Simulation summary

| Compound | Symmetry | Case | observed | Theory | Remark | Highest Γ-point phonon frequency [cm-1] |
|---|---|---|---|---|---|---|
| LiIr | P-6m2 | applied [0001]–[11-20] shear of +6.75% | - | PBEsol | without LO-TO splitting | 464 |
| TaW2MoN4 | P3m1 | - | - | PET-OMAD-S (machine-learned potential) | without LO-TO splitting | 726 |
| AuBiF4 | Cmmm | - | - | RPBE | doubtful: it relaxed to a cell whose proportions differ from the given one's by over 8%; without LO-TO splitting | 394 |
| Co2InNi | Cmmm | - | - | MACE-MPA-0 (machine-learned potential) | without LO-TO splitting | 263 |
| VTi2Si6 | Fmmm | - | - | SevenNet-l3i5 (machine-learned potential) | without LO-TO splitting | 375 |
| rhombohedral In2O3 | - | (0001)-plane biaxial strain: -1% | In2O3 (R-3c): highest zone-centre phonon 590 cm⁻¹ (the highest Raman-active mode, of Eg symmetry, at room temperature, by Raman scattering, on a powder) | PET-OMAD-S (machine-learned potential) | without LO-TO splitting | 596 |
| LiCuClBr | P3m1 | - | - | PBEsol | without LO-TO splitting | 374 |
| Sc2InAl2N5 | Immm | - | - | PET-OMat-S (machine-learned potential) | without LO-TO splitting | 703 |
| CuBiO2 | R-3m | - | - | MACE-MPA-0 (machine-learned potential) | without LO-TO splitting | 331 |
| NbS2F | Amm2 | - | - | SevenNet-0 (machine-learned potential) | without LO-TO splitting | 571 |
| Cd2GeSiO6 | R3 | - | - | MACE-MPA-0 (machine-learned potential) | without LO-TO splitting | 699 |
| TiMoB3 | Cmcm | - | - | SevenNet-0 (machine-learned potential) | without LO-TO splitting | 784 |
| sinoite (Si2N2O) | - | - | - | PBE | without LO-TO splitting | 1041 |
| ordered InP0.5As0.5 | P-4m2 | - | - | PBEsol | without LO-TO splitting | 298 |
| Ga2TeSe | R3m | +2.25% uniaxial strain along [1-100] | - | PBE+D3(BJ) | without LO-TO splitting | 283 |
| Sr2CuAsO6 | Fm-3m | - | - | SevenNet-0 (machine-learned potential) | without LO-TO splitting | 656 |
| LiOH | P4/nmm | +0.75% strain applied along the [100] axis | unstrained LiOH (P4/nmm): highest zone-centre phonon 3678 cm⁻¹ (powder, infrared absorption) | PBE+D3(BJ) | without LO-TO splitting | 3780 |
| Hf3Ge3N8 | R-3m | - | - | PET-OMAD-S (machine-learned potential) | without LO-TO splitting | 786 |
| KScO2 | R-3m | -3% strain applied along the [1-100] axis | - | LDA | without LO-TO splitting | 551 |
| Pt2Si | Fm-3m | - | - | PBE | without LO-TO splitting | 314 |
| Cd2ZnCl6 | P-3m1 | - | - | PBE+D3(BJ) | without LO-TO splitting | 249 |
| MgSiP2 | P3m1 | lattice fixed to that of MgSiAs2 | - | PBEsol | without LO-TO splitting | 496 |
| TiSi5N8 | I-4 | - | - | GFN1-xTB (tight binding) | without LO-TO splitting | 796 |
| In2PSb | R3m | on the lattice of In2PAs | - | PBE | doubtful: differences from other cells or methods may come from unequal k-meshes, smearings or other settings; without LO-TO splitting | 320 |